Computed values

When tetragonal zirconia is calculated with PBE (remark: doubtful), the lattice constant c is 5.280 Å. In the lab, it shows a = 3.596, c = 5.177 Å (diffraction). We ran PBE on the Ta-Pt-Ni compound Ta₄Pt₃Ni₉ (space group P6̄m2, no. 187) and found that its volume is 13.4 Å³ per atom. When Ba₂PNbO₆ (space group P4/mmm, no. 123) is calculated with MACE-MPA-0 (machine-learned potential) (remark: doubtful: it relaxed to a cell whose proportions differ from the given one's by over 8%; without LO-TO splitting), the highest zone-center phonon is 592 cm⁻¹. When K6Si2O7 (space group P21/c) (+1.5% biaxial strain in the (100) plane) is calculated with r2SCAN, the electron effective mass is 0.49 electron masses.